Calculated properties

According to DFT-PBEsol, half-Heusler NbRuSb has an average volume per atom of 19.1 Å^3/atom.
At the DFT-r2SCAN level, Ag2ScInS4 (I-4) shows an average volume per atom of 24.4 Å^3/atom.
According to DFT-PBEsol, Mg3In2 (P-3m1) has an intraband plasma frequency ω$_{p}$ (isotropic average) of 5.779 eV, an intraband plasma frequency ω$_{p}$ (E ∥ ab) of 5.562 eV, a bare c-axis plasma frequency ω$_{p}$,c of 6.191 eV, a direction-averaged ρλ of 13.21 10⁻¹⁶ Ω m², a product of resistivity and electron mean free path in the ab plane of 13.56 10⁻¹⁶ Ω m² and a ρ$_{0λ}$ along c of 12.55 10⁻¹⁶ Ω m².
At the DFT-HSE06 level, rutile-type tungsten dioxide (remark: doubtful: the cells may differ in a second way, such as a distortion that only some of them made, so their differences needn't come from the stated change) shows a maximum phonon frequency at Γ (simulation cell) of 731.4 cm-1.
At the SOGGA level, orthorhombic Rb$_{2}$TaNbO$_{6}$ (Imm2) shows an electron band mass of 0.53 m_0.
According to DFT-PBEsol, tetragonal CaVMnP$_{2}$ (I$\bar{4}$m2) has an average volume per atom of 15.3 Å^3/atom.
According to r2SCAN+rVV10, monoclinic ScSb$_{3}$Se$_{3}$Te$_{3}$ (Pm) has a direction-averaged hole mass m$_{h}$ (harmonic mean) of 0.267 m_0.
According to DFT-PBEsol, orthorhombic IrPt$_{2}$Ag (Pmmm) has a ρ$_{calc}$ of 18.99 g/cm³, a mean nearest-neighbour distance of 2.708 Å, an a-axis lattice constant of 2.745 Å, a b-axis length of 3.933 Å, a lattice parameter c of 5.592 Å and a mean Ag-site bond distance (CN = 12) of 2.795 Å.
According to DFT-r2SCAN, rhombohedral LiSnAs (R$\bar{3}$m) has an a-axis lattice constant of 4.215 Å, a lattice parameter c of 26.06 Å, a ρ$_{calc}$ of 4.984 g/cm³, a mean nearest-neighbour distance of 2.684 Å, a shortest Li–neighbor distance in the first coordination shell of 2.623 Å and a maximum distance from Li to its first-shell neighbors of 2.961 Å.
At the AM05 level, rhombohedral Ir$_{3}$SnPb$_{2}$ (R32) shows a formation energy per atom of 0.15 eV atom⁻¹.
According to DFT-r2SCAN, cubic potassium gallium hydride (F$\bar{4}$3m) has a computed band gap E$_{g}$ of 5.08 eV.
According to DFT-HSE06, cubic CaMg$_{2}$La (Fm$\bar{3}$m) has a density of states within about 0.2 eV of the Fermi energy of 0.691 states/eV per atom and a Fermi velocity averaged over the Fermi surface of 4.984 10⁵ m/s.
According to DFT (LDA), orthorhombic Ca$_{3}$TaN$_{3}$ (Cmcm) (remark: doubtful) has an average ε$_{∞}$ of 11.47 and an orientationally averaged refractive index in the long-wavelength limit of 3.387.
At the DFT-PBEsol level, hexagonal Ni$_{3}$ZnSi$_{2}$ (P6/mmm) shows a single-crystal elastic constant C33 of 351.1 GPa, a single-crystal elastic constant C44 of 88.20 GPa, an intraband plasma frequency ω$_{p}$ (isotropic average) of 5.288 eV, an intraband plasma frequency ω$_{p}$ (E ∥ ab) of 3.270 eV, a bare c-axis plasma frequency ω$_{p}$,c of 7.905 eV and a direction-averaged ρλ of 11.37 10⁻¹⁶ Ω m².
According to PET-OMat-S (machine-learned potential), orthorhombic CuInSn (Ima2) has a frequency of the lowest Γ-point optical mode (negative values denote imaginary frequencies) of 66.55 cm-1.
At the PBEsol+SOC level, Fe3Ge (Pm-3n) shows a density of states within about 0.2 eV of the Fermi energy of 0.640 states/eV per atom, a largest local magnetic moment (spin contribution) of 2.402 μB and a maximum absolute site-resolved orbital moment m$_{orb}$ of 0.061 μB. When Fe3Ge (Pm-3m) is measured, the ordered moment is 2.2 μB (for Fe, magnetization and Mossbauer spectroscopy).
At the DFT-PBEsol level, rhombohedral Ba$_{3}$Sc$_{4}$O$_{9}$ (R$\bar{3}$m) (in the unit cell of Ba$_{3}$Lu$_{4}$O$_{9}$) shows a frequency of the lowest Γ-point optical mode (negative values denote imaginary frequencies) of -49.98 cm-1, an average ε$_{∞}$ of 4.668, an orientationally averaged refractive index in the long-wavelength limit of 2.161 and a birefringence Δn (n$_{e}$ − n$_{o}$) of 0.069.
At the LDA (VWN) level, rutile SnO2 (P42/mnm) (+2% biaxial strain in the (100) plane, other dimensions held) shows a computed band gap E$_{g}$ of 0.45 eV. When unstrained SnO2 (rutile, P42/mnm) is measured, the band gap is 3.8 eV (powder, UV-vis-NIR diffuse reflectance).
According to rMS-RPBEl, Os3As2 (P-3m1) has a density of states within about 0.2 eV of the Fermi energy of 0.701 states/eV per atom.
According to DFT-PBEsol, Hg2SiGePAs3 (P1) (remark: without LO-TO splitting) has a maximum zone-center phonon frequency (no LO-TO splitting) of 427 cm-1.
At the DFT-PBEsol level, La2CuAl3 (Cm) shows a speed of sound (longitudinal, polycrystalline) of 4.603 km s⁻¹, an isotropic aggregate V$_{S}$ of 2.732 km s⁻¹ and a Θ$_{D}$ (elastic) of 322.1 K.
At the DFT-r2SCAN level, K₂CsP (Fm3̄m) (keeping the RbK₂P lattice) shows a frequency of the lowest Γ-point optical mode (negative values denote imaginary frequencies) of 82.19 cm-1, an average ε$_{∞}$ of 5.807, an orientationally averaged refractive index in the long-wavelength limit of 2.410 and a birefringence Δn (n$_{e}$ − n$_{o}$) of 0.000.
According to DFT-HSE06, beta-zirconium monosilicide (ε_[010] = +2.4%, uniaxial) has an average volume per atom of 17.7 Å^3/atom. In experiments on unstrained ZrSi (Cmcm), the volume is 17.49 Å³/atom (diffraction).
At the DFT-r2SCAN level, MgSc2In (P4/mmm) shows a frequency of the lowest Γ-point optical mode (negative values denote imaginary frequencies) of 136.6 cm-1, a phonon resistivity ρ$_{ph}$ perpendicular to c at T = 300 K of 22.26 μΩ·cm, a phonon-induced electrical resistivity in the c direction at 300 K of 29.28 μΩ·cm, an EPC constant λ of 0.176 and an electronic mean free path ℓ at 300 K of 8.588 nm.